DFT results

crystal, space group, experimental value, theory, result
1T-ZrSe2, P-3m1, -, GGA-PBEsol, energy of formation -1.34 eV/atom
lacunar spinel GaV4S8, F-43m, "bulk modulus 116.3 GPa (single crystal, 295 K, single-crystal synchrotron X-ray diffraction in a diamond anvil cell)", r²SCAN0, bulk modulus 65 GPa